Calculated properties

crystal & symmetry & case & theory & remark & result & lab value \\
\hline
PrAu2In & Fm-3m & - & DFT-PBEsol & - & lattice constant a 7.001 Å; density 12.57 g/cm³; mean distance to the nearest neighbour 3.032 Å; shortest distance between two atoms 3.032 Å & a = 7.055 Å \\
Sr-Li-Mg-Pd compound Sr$_6$LiMgPd$_6$ & C2/m, monoclinic & - & DFT-PBEsol & - & volume 24.9 Å³/atom & - \\
lanthanum silver oxide La$_3$AgO$_6$ & P2/m, monoclinic & (110) slab, t$_{film}$ = 12.7 Å & DFT-HSE06 & - & surface energy 0.66 J/m2 & - \\
CrCuGeS$_4$ & C2/m, monoclinic & neutral Ge on the S site (next to 1 Cr, 1 Cu and 2 Ge), supercell of 28 atoms & DFT-PBEsol & doubtful: it relaxed to a cell whose proportions differ from the given one's by over 8% & net spin moment of the cell 1.331 μB; largest spin moment on one atom 2.459 μB & - \\
Mg-Y-Cu compound MgYCu & P$\bar{6}$2m, hexagonal & - & r2SCAN+SOC & - & density of states within about 0.4 eV of the Fermi level 0.796 states/eV per atom & - \\
Mg-Ir-Rh-In compound Mg$_3$Ir$_2$RhIn$_3$ & P$\bar{6}$2m, hexagonal & (10$\bar{1}$0) slab, t$_{film}$ = 19.9 Å & SCAN+rVV10 & - & calculated band gap 0.00 eV & - \\
lanthanum copper sulfide LaCuS$_2$ & P3m1, trigonal & - & MACE-MPA-0 (machine-learned potential) & - & energy of formation -1.37 eV/atom & - \\
WNbSSe$_3$ & Pmn2$_1$, orthorhombic & two-dimensional structure, 4 layers thick & HSE06+D3(BJ) & - & calculated band gap 0.00 eV & - \\
HfCl$_2$Br$_2$ & P2/c, monoclinic & substitutional Bi impurity at the Hf site, 1 of 6 replaced & PET-OMat-S+D3(BJ) (machine-learned potential) & - & substitution energy 4.67 eV & - \\
MnAsSe$_4$ & C2/m, monoclinic & two-dimensional structure, number of layers: 1 & DFT (LDA) & - & work function 5.70 eV & - \\
barium cobalt silicide BaCoSi & P4/nmm, tetragonal & - & DFT-PBEsol & - & density of states within about 0.2 eV of the Fermi level 0.719 states/eV per atom; spin polarisation near the Fermi level -9.19 %; shear modulus (Hill average) 17.33 GPa; Young's modulus (Hill average) 43.37 GPa; elastic constant C11 96.23 GPa; elastic constant C12 19.62 GPa & - \\
La-Zn-Al compound LaZnAl & P4/nmm, tetragonal & - & optB86b-vdW & - & density of states within about 0.4 eV of the Fermi level 0.822 states/eV per atom & - \\
tungsten phosphide WP$_2$ & C2/m, monoclinic & substitutional Cl impurity at the P site (6-fold site), 1 of 24 replaced & DFT-HSE06 & - & substitution energy 2.93 eV & - \\
Cr-Ru-Zn compound CrRu$_2$Zn & P4/mmm, tetragonal & - & DFT-HSE06 & - & calculated band gap 0.00 eV & - \\
double perovskite InOsCa$_2$O$_6$ & - & neutral F interstitial, supercell of 40 atoms & BEEF-vdW & not the ground state & net spin moment of the cell 11 μB; largest spin moment on one atom 1.981 μB & - \\
Hf2S3Te & - & As substituting for Te in a sheet, 1 in 6 & DFT-PBEsol & doubtful & work function 5.34 eV & - \\
Sn$_2$Zn$_2$PSb$_3$ & C2, monoclinic & substitutional In impurity at the Zn site, 1 of 8 replaced & SOGGA & doubtful: it includes the strain energy of another functional's geometry & substitution energy 0.38 eV & - \\
titanium vanadium silicide TiVSi & P4/nmm, tetragonal & - & DFT-PBEsol & - & density of states within about 0.4 eV of the Fermi level 0.600 states/eV per atom & - \\
W3Mo2S7Se3 & Cm & sheet, 2 layers & r2SCAN+D3(BJ) & doubtful & ionization energy 4.88 eV & - \\
magnesium vanadium oxide Mg$_3$VO$_4$ & Cmmm, orthorhombic & substitutional Cr impurity at the vanadium site, 1 of 4 replaced & r2SCAN+rVV10 & - & net spin moment of the cell 1 μB; largest spin moment on one atom 3.290 μB & - \\
K2CuIrH6 & P-3m1 & (11-20) surface, 11.3 Å film & DFT-r2SCAN & - & surface energy 0.36 J/m2 & - \\
cadmium zinc oxide Cd$_5$ZnO$_6$ & C2/m, monoclinic & (010) slab, t$_{film}$ = 14.7 Å & DFT-HSE06 & - & calculated smallest direct gap 0.699 eV & - \\
VGeO4 & I41md & (110) surface, 4.4 Å film & WC & - & largest spin moment on one atom 0.900 μB & - \\
WMo2CrN4 & P-6m2 & (11-20) surface, 5.6 Å film & PET-OMat-S (machine-learned potential) & - & surface energy 2.01 J/m2 & - \\